Crystal & Symmetry & System & expt. & Functional & Volume [Å³/atom] \\
\hline
VCu2 & Immm & - & - & DFT-PBEsol & 11.8 \\
NiPdGe & P4/nmm & +1.5% biaxial strain in the (110) plane & - & DFT-HSE06 & 13.6 \\
Al$_{2}$RhNi & Fm-3m & - & - & HSE12s & 12.5 \\
MgY2GeO6 & R-3 & - & - & PET-OMat-S (machine-learned potential) & 11.4 \\
AgCuZr$_{6}$ & Pm-3 & - & - & MACE-MPA-0 (machine-learned potential) & 20.4 \\
ScAl3N4 & Amm2 & - & - & DFT-HSE06 & 11.8 \\
galena (PbS) & - & -1.5% uniaxial strain along [110] & unstrained PbS (Fm-3m): volume 25.91 Å³/atom (150 K, diffraction) & rVV10 & 27.2 \\
PtCuRh$_{4}$Sc$_{2}$B$_{2}$ & I4/mmm & - & - & DFT-r2SCAN & 13.7 \\